Simulation summary

| compound | symmetry | case | functional | calculated Eg [eV] | experiment |
|---|---|---|---|---|---|
| SrO | P6₃mc, no. 186 | - | CAM-B3LYP | 6.88 | SrO (NaCl type, Fm-3m): band gap 6.0 eV (approximate) |
| rock-salt ZrN | Fm-3m, no. 225 | -2.4% biaxial strain in the (111) plane, other dimensions held | HSE06 | 0.00 | unstrained ZrN (Fm-3m): band gap 0 eV (a metal, no gap) |
| ScHOSe | P21/m | - | evGW@r2SCAN | 3.64 | - |
| hexagonal BN | - | - | QSGW | 6.94 | band gap 5.9 eV (hexagonal) |